First-principles data

When Zr3O4TeS (space group P4/nmm, no. 129) is calculated with r²SCAN+rVV10, the volume is 14.8 Å³ per atom.
Experiment gives Ca5Au4 (P21/c) a volume of 26.10 Å³/atom (diffraction). When Ca5Au4 (space group P2_1/c, no. 14) is calculated with DFT-r2SCAN, the volume is 26.2 Å³ per atom.
When Li3RhIn2 (space group Cmmm) is calculated with DFT-r2SCAN, the volume is 17.1 Å³ per atom.
When Li2Cu5S5 (space group P3m1, no. 156) is calculated with DFT-r2SCAN, the volume is 15.6 Å³ per atom.